{"formula": "YSbSe3", "sg": "R3m, #160", "xc": "r²SCAN+D4", "bulk modulus [GPa]": 33}
{"formula": "Sr10Bi4O3", "sg": "I4/mmm, #139", "xc": "r²SCAN+rVV10", "computed E_g [eV]": 0.00}
{"formula": "V2GeC", "sg": "P63/mmc", "xc": "r²SCAN", "bulk modulus [GPa]": 196, "expt.": "bulk modulus = 165 GPa (MAX phase)"}
{"formula": "NaInS2", "sg": "R-3m, #166", "xc": "r²SCAN+rVV10", "bulk modulus [GPa]": 56}
{"formula": "Pd4Cu5Al", "sg": "P-1, #2", "xc": "r²SCAN", "computed E_g [eV]": 0.00}
{"formula": "ordered Sn0.5Ge0.5Te (0 1 0) surface", "sg": "Pm, #6", "xc": "band alignment in G0W0 (on r²SCAN's bands)", "IP (G0W0) [eV]": 4.78, "depth of the G0W0 conduction band minimum below the vacuum level at the most stable surface [eV]": 4.50}
{"formula": "ordered ZnTe0.8Se0.2", "sg": "Imm2, #44", "xc": "r²SCAN+rVV10", "mass per unit volume [g cm⁻³]": 5.66, "energy above the convex hull of competing phases [meV atom⁻¹]": 11, "cohesive energy E_c [eV atom⁻¹]": 2.69}
{"formula": "X2-scandium oxyorthosilicate", "xc": "r²SCAN", "formation energy of the most stable exchange antisite pair [eV]": 3.10}
{"formula": "ScZr2N2", "sg": "R-3m, #166", "xc": "r²SCAN", "E_f [eV atom⁻¹]": -1.65}
{"formula": "zircon-type LuPO4", "sg": "I41/amd", "xc": "HSE06", "computed E_g^dir [eV]": 7.99, "computed E_g (with SOC) [eV]": 7.99, "mass per unit volume [g cm⁻³]": 6.46, "energy above the convex hull of competing phases [meV atom⁻¹]": -159, "expt.": "band gap = 8.27 eV (approximate), optical gap = 8.6 eV (host exciton creation energy), density = 6.53 g/cm³"}
{"formula": "Zr12Sn3MoO32", "sg": "I-43m, #217", "xc": "r²SCAN", "bulk modulus [GPa]": 224}
{"formula": "InSbSe", "sg": "C2/m, #12", "xc": "r²SCAN+rVV10", "mass per unit volume [g cm⁻³]": 6.15, "energy above the convex hull of competing phases [meV atom⁻¹]": 87, "cohesive energy E_c [eV atom⁻¹]": 3.06, "electronic density of states at the Fermi level N(E_F) [per eV per atom]": 0.28}
{"formula": "Mg3Rh3Ga", "sg": "I4mm, #107", "xc": "r²SCAN", "elastic shear modulus [GPa]": 67, "tensile modulus [GPa]": 165}
{"formula": "Ca2AlVO5", "sg": "Ima2, #46", "xc": "r²SCAN", "elastic shear modulus [GPa]": 76, "tensile modulus [GPa]": 195}
{"formula": "Al7CrTa16O48", "sg": "Fmmm, #69", "xc": "r²SCAN", "E_f [eV atom⁻¹]": -3.04}
{"formula": "Cs2Sr3Cl8", "sg": "C2/m, #12", "xc": "r²SCAN", "mass per unit volume [g cm⁻³]": 2.59, "energy above the convex hull of competing phases [meV atom⁻¹]": 43, "cohesive energy E_c [eV atom⁻¹]": 3.97}
{"formula": "zirconium monoarsenide", "sg": "P2_13, #198", "xc": "r²SCAN", "net spin moment [μ_B/atom]": 0.00}
{"formula": "Ga27As26N", "sg": "P1", "xc": "r²SCAN", "volume per atom [A^3/atom]": 22.2}
{"formula": "CrMo17N36 (01-15) surface", "sg": "R3m, #160", "case": "non-spin-polarized", "xc": "r²SCAN", "remark": "may be polar", "surface energy [J m⁻²]": 2.64}
{"formula": "Mg3RhIn (1 0 0) surface", "sg": "Cmcm, #63", "xc": "r²SCAN", "surface energy [J m⁻²]": 1.04}
{"formula": "Ba2GeSb2", "sg": "P21/c", "xc": "HSE06", "computed E_g^dir [eV]": 0.92}
{"formula": "ZrPtAl (11-21) surface", "sg": "P-62m, #189", "xc": "r²SCAN", "ΔE_H* (r2SCAN) [eV]": -0.905, "ΔE_CO* (r2SCAN) [eV]": -1.92, "E_ads(H) − E_ads(CO) (r²SCAN) [eV]": 1.02}
{"formula": "Cu16MgCd7O32", "sg": "I-4, #82", "xc": "r²SCAN+U", "bulk modulus [GPa]": 148}
{"formula": "NaCu15Mo8O32", "sg": "C2", "xc": "r²SCANh", "volume per atom [A^3/atom]": 13.6}